First-principles data

- BaSrHfTiO6 (space group Pmmm), (100) in-plane biaxial strain of -2%: r2SCAN cell volume per atom 12.9 Å³/atom
- NaLaPb2O6 (space group Amm2): PBE formation energy -1.42 eV per atom
- CdHgTe2 (space group P3m1): PET-OMat-S+D3(BJ) (machine-learned potential) (remark: without LO-TO splitting) maximum zone-center phonon frequency (no LO-TO splitting) 144 cm^-1
- CdZnSSe (space group Pmm2), (001) in-plane biaxial strain of +1.6%: HSE06@PBE calculated Eg^dir 1.767 eV; vs observed: Cd0.5Zn0.5S0.5Se0.5 (wurtzite, P63mc): band gap 2.43 eV (film, 300 K, optical transmission)